Experiment gives Li2CO3 (C2/c) a volume of 9.74 Å³/atom (diffraction). We ran PBE0 on Li2CO3 in P63/mcm and found that its average volume per atom is 8.1 Å³/atom.
When BaClInSe$_{2}$ in Pmc2$_{1}$ is calculated with r²SCAN+rVV10, the ΔE$_{f}$ is -1.75 eV/atom.
When Ni$_{2}$SnZr$_{2}$ in P4/mbm is calculated with DFT (r2SCAN), the net magnetization is 0.00 μB per atom.
When Ca$_{2}$H$_{4}$Ru in Cmcm is calculated with r²SCANh, the ΔE$_{f}$ is -0.61 eV/atom.
When In6ThI10 in P-1 is calculated with the learned potential PET-MAD, at its own relaxed structure and not DFT's, the MLIP-relaxed volume is 45.78 Å³/atom, the E$_{f}$ (MLIP energies, MLIP-relaxed geometries) is -0.789 eV/atom and the machine-learned force field energy above the hull of competing phases at MLFF-optimised geometries is 35 meV atom⁻¹.
We ran DFT (r2SCAN) on Fe$_{2}$O$_{5}$Sr in Pbam and found that its average volume per atom is 11.9 Å³/atom.
When Cu$_{3}$Pd$_{5}$ in Im$\bar{3}$m is calculated with DFT (r2SCAN), the occupied Cu d-band center is -1.96 eV.
When BBi$_{3}$O$_{6}$ in R$\bar{3}$ is calculated with DFT (r2SCAN), the theoretical density is 8.18 g cm⁻³, the energy above the convex hull of competing phases is 50 meV atom⁻¹ and the cohesive energy of the solid is 4.60 eV/atom.
We ran hybrid DFT (HSE06) on As$_{2}$MnZn$_{2}$ in Pmmn and found that its ΔE$_{f}$ is -0.31 eV/atom.
When BiLuNa$_{2}$S$_{4}$ in P2/m is calculated with r²SCAN+rVV10, the ΔE$_{f}$ is -1.51 eV/atom.
We ran DFT-PBE on MnGeTe3 in R-3 and found that its average volume per atom is 29.2 Å³/atom.
When LaO$_{3}$Tl in R$\bar{3}$ is calculated with DFT (r2SCAN), the computed band gap E$_{g}$ is 2.03 eV.
When V3GaB5 in P-6m2 is calculated with DFT-PBE, the computed band gap E$_{g}$ is 0.00 eV.
When B$_{7}$Ca$_{2}$Si in Pmc2$_{1}$ is calculated with DFT (r2SCAN), the bulk modulus K is 136 GPa.
We ran r²SCAN+U on BeMnNiO$_{4}$ in P4$_{1}$22 and found that its computed smallest valence-to-conduction band separation at the same k-point is 1.70 eV.
When BLiO$_{4}$Si in C222$_{1}$ is calculated with DFT (r2SCAN), the electronic contribution to the dielectric constant from r2SCAN is 2.63.
When MgRuSi in P$\bar{6}$2m is calculated with DFT (r2SCAN), the net magnetization is 0.00 μB per atom.
When BaF$_{8}$Pb$_{3}$ in Pm is calculated with an optimally tuned hybrid with spin-orbit coupling, the computed band gap E$_{g}$ is 6.81 eV.
We ran DFT-PBE on MnSc$_{4}$Si$_{4}$ in C2/m and found that its theoretical density is 3.68 g cm⁻³, its energy above the convex hull of competing phases is 4 meV atom⁻¹, its cohesive energy of the solid is 5.05 eV/atom and its DOS(E$_{F}$) is 0.57 per eV per atom.
When Cl$_{3}$LiNb in R3c is calculated with DFT (r2SCAN), the theoretical density is 3.28 g cm⁻³, the energy above the convex hull of competing phases is 217 meV atom⁻¹ and the cohesive energy of the solid is 3.88 eV/atom.
We ran HSEsol on Cs$_{2}$CuSb in P3$_{1}$21 and found that its average volume per atom is 39.9 Å³/atom.
When CsGdHgS$_{3}$ in Cmcm is calculated with r²SCAN+rVV10, the highest magnetic moment on any atom is 6.96 μ_B, the saturation magnetisation μ_0M_s is 0.00 T and the energy advantage of parallel spin alignment over the best alternative arrangement is -2 meV per magnetic atom.
We ran r²SCAN+rVV10 on BaCuSbSe$_{3}$ in Cmcm and found that its ΔE$_{f}$ is -0.98 eV/atom.
When B$_{2}$IrV$_{2}$ in P4/mbm is calculated with DFT (r2SCAN), the modulus of rigidity is 161 GPa and the E-modulus is 409 GPa.